DFT results

Sr3MnTa2O9 [P-3m1] by r2SCAN+U => magnetic moment 0.00 Bohr magnetons per atom
LaGdO₃ [#62] by r2SCAN meta-GGA => magnetic moment 0.00 Bohr magnetons per atom
Ag2Zn2F7 [Fd-3m] by r2SCAN meta-GGA => magnetic moment 0.09 Bohr magnetons per atom
BaMo₂O₂(P₂O₇)₂ [#14] by r2SCAN+U => magnetic moment 0.00 Bohr magnetons per atom
Sc₃S [#63] by r2SCAN meta-GGA => magnetic moment 0.00 Bohr magnetons per atom
Sr₂CaRhO₆ [#14] by r2SCAN meta-GGA => magnetic moment 0.00 Bohr magnetons per atom
Fe₂O₃ [#33] by r2SCAN+U => magnetic moment 0.00 Bohr magnetons per atom [experiment: Fe2O3 (Pna21): saturation moment per atom 0.09378 μB (nanostructure, 5 K, SQUID magnetometry)]
GaCrF₆ [#148] by r2SCAN+U => magnetic moment 0.38 Bohr magnetons per atom